Compound; Symmetry; System; expt.; Functional; Remark; Result
Sr2ZrTiO6; I4/m; -; -; TASK; -; theoretical energy gap 3.51 eV
TaNb5AsP5; Cm; under biaxial strain of +0.75% in the (010) plane; -; GGA-PBEsol; -; "lattice parameter along the a axis 11.92 angstrom; b 3.308 angstrom; lattice constant c 10.11 angstrom; crystal density 7.602 g/cm^3; average distance from each atom to its closest neighbor 2.530 angstrom; minimum distance from Nb to its nearest neighbors 2.518 angstrom"
GeSiC2; P3m1; +3.6% biaxial strain in the (11-20) plane, other dimensions held; -; HSE; -; theoretical direct gap Eg,dir 4.219 eV
rock salt sodium fluoride; Fm-3m; under biaxial strain of +0.75% in the (111) plane; unstrained NaF (Fm-3m): volume = 12.49 Å³/atom (341 K, diffraction); GGA-PBE; -; mean atomic volume 13.0 Å3/atom
Hf3Si3N8; R3; +0.75% uniaxial strain along [0001]; -; GGA-PBE; -; "lattice parameter along the a axis 9.229 angstrom; lattice constant c 6.764 angstrom; crystal density 7.306 g/cm^3; average distance from each atom to its closest neighbor 1.810 angstrom; minimum distance from Hf to its nearest neighbors 1.970 angstrom; largest Hf–ligand distance in the first coordination shell 2.228 angstrom"
SnSi4C5; P3m1; +1.5% (0001) biaxial strain, out-of-plane dimension fixed; -; GFN1-xTB (tight binding); -; theoretical direct gap Eg,dir 2.698 eV
Al2SeS; -; sheet; -; PET-MAD-S 1.6 (machine-learned potential); -; enthalpy of formation -0.91 eV/atom
Mg2STe; P6_3mc; -; -; AM05; -; theoretical direct gap Eg,dir 1.576 eV
MoSTe; Cm; uniaxial ε_[001] = +4.5%, ε⊥ = 0; -; DFT-LDA; -; "energy relative to the unstrained structure 19.63 meV/atom; axial stress under uniaxial loading (tensile positive) 6.245 GPa"
Pd8Ge3Si; Pmm2; at 8 GPa; -; LAK; -; DOS within ~0.4 eV of EF 0.386 states/eV per atom
PZT 50/50; P4mm; under biaxial strain of +2.4% in the (001) plane; -; PET-OMat-S (machine-learned potential); without LO-TO splitting; ω_max(Γ) 776 cm-1
Mg3Zn5O8; P3m1; [11-20], [0001] shear strain component = +4.5%; -; HSE06@PBE; -; theoretical direct gap Eg,dir 3.126 eV
Fe3PtNi4; R-3m; +1.5% biaxial strain in the (0001) plane; -; GGA-PBEsol; -; "lattice parameter along the a axis 5.120 angstrom; lattice constant c 12.32 angstrom; crystal density 10.64 g/cm^3; average distance from each atom to its closest neighbor 2.530 angstrom; minimum distance from Fe to its nearest neighbors 2.530 angstrom; largest Fe–ligand distance in the first coordination shell 2.560 angstrom"
Zr2SnGeO8; Cmm2; -; -; GGA-PBEsol; -; "transverse elastic wave velocity in the polycrystal 4.073 km s⁻¹; θD from the mean sound velocity 595.2 K"
K3Ta2NbO9; P4/mmm; -; -; GGA-PBEsol; doubtful; directional harmonic mean hole mass ⟨1/mh*⟩⁻¹ 1.434 m₀
In2Mn2O7; Fd-3m; -; a = 9.717 Å; PBE+U; -; lattice parameter along the a axis 9.877 angstrom
HfZrTi2W8; P3m1; +2.4% (0001) biaxial strain, out-of-plane dimension fixed; -; GGA-PBE; -; "DOS within ~0.4 eV of EF 0.603 states/eV per atom; energy relative to the unstrained structure 30.57 meV/atom; average in-plane stress (σxx + σyy)/2 (tensile > 0) 10.73 GPa"
SiO2; P3121; at 9 GPa; SiO2 (P3221) at ambient pressure: volume = 12.56 Å³/atom (298 K, diffraction); CHGNet 0.3.0 (machine-learned potential); -; mean atomic volume 11.0 Å3/atom
AuOH; Fddd; -; -; GGA-PBE; -; mean atomic volume 11.6 Å3/atom
GaAlBN3; P3m1; -; -; PBE+D2; -; effective mass of electrons 0.45 m₀
BAl3N2P2; Pm; -; -; GGA-PBE; -; incompressibility 136 GPa
MnSbO3; R3m; under biaxial strain of -2% in the (0001) plane; -; GGA-PBEsol; -; net magnetic moment μ 0.80 Bohr magnetons per atom
Ta3CN2; Amm2; +0.5% biaxial strain in the (010) plane; -; PET-OMAD-S (machine-learned potential); -; "energy relative to the unstrained structure 0.956 meV/atom; average in-plane stress (σxx + σyy)/2 (tensile > 0) 2.704 GPa"
TiO2; P42/nmc; at 4 GPa; TiO2 (anatase, I41/amd) at ambient pressure: electron mass = 1 m_e (approximate); PBEsol+U; -; effective mass of electrons 0.83 m₀